[HSE06 hybrid DFT] Ti2GaAl (space group Fm-3m), on the lattice of Sc2GaAl: total magnetic moment per atom = 0.5 μB/atom
[mTASK] Ni₂PtCoFe₂ (space group P4mm), (110) in-plane biaxial strain of -1.6%: total magnetic moment per atom = 1.7 μB/atom
[r2SCAN+SOC] Be₃Fe (space group P4/mmm), ε = +1.6% along [110], all other strain components zero (remark: not the ground state): total magnetic moment per atom = 0.0 μB/atom
[rVV10] VSe₂ (space group R3m): total magnetic moment per atom = 0.3 μB/atom
[r2SCAN meta-GGA] MnSiO3 (space group R-3), +1.6% biaxial strain in the (0001) plane, other dimensions held: total magnetic moment per atom = 0.0 μB/atom
[optB88-vdW] RuAlCl6 (space group R-3m), +2% uniaxial strain along [0001] (remark: not the ground state): total magnetic moment per atom = 0.0 μB/atom
[DFT (PBEsol)] Na2V2Br5Cl (space group Amm2) (remark: not the ground state; doubtful: two programs disagree under PBEsol): total magnetic moment per atom = 0.6 μB/atom
[r2SCAN+rVV10] Pt₈Mn (space group I4/mmm), +6.75% [100]/[001] shear strain: total magnetic moment per atom = 0.6 μB/atom
[DFT-LDA] TaCrSiC3 (space group P3m1), on the lattice of TaMoSiC3: total magnetic moment per atom = 0.3 μB/atom
[DFT (PBEsol)] Ga₂Co₃Sr (space group P6/mmm), lattice parameters set to SrIr₃Ga₂ values: total magnetic moment per atom = 0.4 μB/atom
[HSE06 hybrid DFT] CrHf₂N₃ (space group Immm), (001) in-plane biaxial strain of -1.5%: total magnetic moment per atom = 0.5 μB/atom
[WC] Cu₂NbTi₃ (space group P4/mmm), lattice parameters set to Ti₃NbPd₂ values: total magnetic moment per atom = 0.2 μB/atom
[r2SCAN meta-GGA] AuCo₂Fe₂Ti (space group Imm2) (remark: doubtful): total magnetic moment per atom = 1.2 μB/atom
[r2SCANh] MoCs₂F₅ (space group P4/mmm), (001) in-plane biaxial strain of +1.5% (remark: not the ground state): total magnetic moment per atom = 0.4 μB/atom
[MS-B86bl] TiFeCoSi (space group F-43m), -0.75% biaxial strain in the (001) plane: total magnetic moment per atom = 0.2 μB/atom; vs observed: unstrained TiFeCoSi (F-43m): saturation moment per atom = 0.3108 μB (magnetometry)
[r2SCAN+SOC] CuCo (space group Pm3̄m): total magnetic moment per atom = 0.9 μB/atom